Ba2ZrSnO6 [P4/mmm, #123] by DFT-LDA → theoretical largest energy gap near the Fermi level 3.242 eV, theoretical E_gap (HOMO-LUMO) 3.242 eV [experiment: BaZr0.5Sn0.5O3 (alloy, Pm-3m): band gap = 4.2 eV (UV-vis diffuse reflectance at room temperature)]
HfTi2GeO8 [Cmm2], neutral O vacancy (site 1 of 4), 24-atom cell by PBEsol+U → theoretical largest energy gap near the Fermi level 1.069 eV, theoretical E_gap (HOMO-LUMO) 1.069 eV
ordered AlAs0.5P0.5 [P3m1, #156], Se_P (site 2 of 2), 1 out of 8 by r2SCAN meta-GGA → theoretical largest energy gap near the Fermi level 1.633 eV, theoretical E_gap (HOMO-LUMO) 0.000 eV
ordered W0.25Mo0.75Te2 [P-6m2, #187] by r2SCAN meta-GGA → theoretical largest energy gap near the Fermi level 0.826 eV, theoretical E_gap (HOMO-LUMO) 0.826 eV
SnSi5C6 [P3m1, #156] by PBE+D3(BJ) → theoretical largest energy gap near the Fermi level 0.786 eV, theoretical E_gap (HOMO-LUMO) 0.786 eV
ScInGa2O6 [R3, #146] by r2SCAN meta-GGA → theoretical largest energy gap near the Fermi level 3.147 eV, theoretical E_gap (HOMO-LUMO) 3.147 eV
Mo4SSeTe6 [Pm, #6] by rev-vdW-DF2 → theoretical largest energy gap near the Fermi level 0.607 eV, theoretical E_gap (HOMO-LUMO) 0.607 eV
wurtzite AlAs, Ge_Al, 5.56% Ge doping by DFT (PBE) → theoretical largest energy gap near the Fermi level 0.897 eV, theoretical E_gap (HOMO-LUMO) 0.000 eV [experiment: undoped AlAs (F-43m): band gap = 2.16 eV (298 K)]
InCu7O4 [C2/m, #12], neutral V_Cu (site 3 of 4), 24-atom host supercell by DFT-LDA → theoretical largest energy gap near the Fermi level 0.555 eV, theoretical E_gap (HOMO-LUMO) 0.000 eV
NaNbO3 [R3c], Ta substituting for Nb, 1 in 8 by DFT (PBE) → theoretical largest energy gap near the Fermi level 2.717 eV, theoretical E_gap (HOMO-LUMO) 2.717 eV [experiment: undoped NaNbO3 (Pbcm): band gap = 3.4 eV (approximate typical value)]
Mg2Sn3O8 [P63mc, #186], neutral V_O (next to 3 Sn), 26-atom host supercell by HSE06@PBE → theoretical largest energy gap near the Fermi level 2.149 eV, theoretical E_gap (HOMO-LUMO) 2.149 eV
SiC [I-4m2, #119], B_Si, 3.7% B-doped, under +1% (001) epitaxial strain by PBEsol+D3(BJ) → theoretical largest energy gap near the Fermi level 0.727 eV, theoretical E_gap (HOMO-LUMO) 0.000 eV [experiment: undoped SiC (hexagonal, P63mc): band gap = 3.0 eV (300 K)]
MoTe2, As_Te in a sheet, 12.5% As doping by HSE06 hybrid DFT (remark: doubtful) → theoretical largest energy gap near the Fermi level 0.588 eV, total magnetization of the cell 1 μB
YSc2InN4 [I-4m2, #119] by PBE0 → theoretical largest energy gap near the Fermi level 2.545 eV, theoretical E_gap (HOMO-LUMO) 2.545 eV
Hf2ZrSeS5, nanosheet by DFT (PBEsol) → theoretical largest energy gap near the Fermi level 0.927 eV, theoretical E_gap (HOMO-LUMO) 0.927 eV
ordered Mg0.5Zn0.5O [R-3m, #166] by r2SCAN meta-GGA → theoretical largest energy gap near the Fermi level 3.383 eV, theoretical E_gap (HOMO-LUMO) 3.383 eV [experiment: Mg0.5Zn0.5O (alloy): band gap = 4.5 eV (film)]